Calculated properties

Formula, Space group, Case, Theory, Remark, Result, expt.
Hg3Cd3Zn2Se2Te6, "P1, No. 1", -, MACE-MPA-0 (machine-learned potential), -, K0 37 GPa, -
SnY4Te4, "C2/m, No. 12", +0.75% biaxial strain parallel to (100), GGA-PBEsol, -, average DOS within approximately ±0.2 eV of the Fermi level 0.160 states/eV per atom; energy difference ΔE with respect to the unstrained lattice 0.645 meV per atom; direction-averaged in-plane stress σip (positive for tension) 0.518 GPa, -
Bi4SrBaO12, "C2/m, No. 12", +0.8% biaxial strain parallel to (001), HSE, -, calculated lowest direct band-gap energy E_dir 2.746 eV, -
CuMn2Ge, "P4/mmm, No. 123", spin-parallel state, SCAN+rVV10, -, volume 12.5 A^3/atom, -
KHCl2, "R-3m, No. 166", -, HISS, without LO-TO splitting, highest Γ-point phonon frequency 814 1/cm, -
PtNi3Ta8, "Ibam, No. 72", -, r²SCAN, -, average DOS within approximately ±0.4 eV of the Fermi level 0.793 states/eV per atom; E − E(P422 ordering) -2.869 meV per atom, -
In2B3N4As, "Imm2, No. 44", +1.5% biaxial strain parallel to (001), N12, "doubtful: the k-mesh, or the interpolation on it, may be too coarse", average DOS within approximately ±0.2 eV of the Fermi level 0.228 states/eV per atom, -
CBrN, "Pmmn, No. 59", -, LDA, doubtful, mh* (harmonic average over directions) 1.942 m0, -
Ta3Sn, Pm-3n, +1% uniaxial strain along [111], GGA-PBEsol, -, volume 18.2 A^3/atom, unstrained Ta3Sn (Pm-3n): volume 18.36 Å³/atom (diffraction)
Pd2Pt7AuAg, Cm, -, GGA-PBEsol, -, calculated energy gap 0.00 eV, -
Cr3Mn3Ge2, "R32, No. 155", -, MACE-MPA-0 (machine-learned potential), -, K0 124 GPa, -
C9H5N, "P-1, No. 2", at 2 gigapascals, HISS, -, calculated energy gap 4.07 eV, -
alpha-PuSi2, -, -, HISS, not the ground state, average DOS within approximately ±0.2 eV of the Fermi level 0.416 states/eV per atom; spin polarisation of the electronic states near the Fermi level -2.45 %; maximum spin magnetic moment on a single atom 4.702 Bohr magnetons, -
Ni2CoGaO6, R3, -, MACE-MPA-0 (machine-learned potential), -, volume 9.6 A^3/atom, -
SnAl2CdO6, "P-3m1, No. 164", -2% biaxial strain parallel to (0001), HSE, -, calculated energy gap 0.68 eV, -
Fe2AgAl3, P4/mmm, -, GGA-PBEsol, -, average DOS within approximately ±0.2 eV of the Fermi level 0.774 states/eV per atom; spin polarisation of the electronic states near the Fermi level -50.53 %; Hill shear modulus 73.65 GPa; E_VRH 189.8 GPa; elastic modulus C11 252.5 GPa; elastic modulus C12 118.7 GPa, -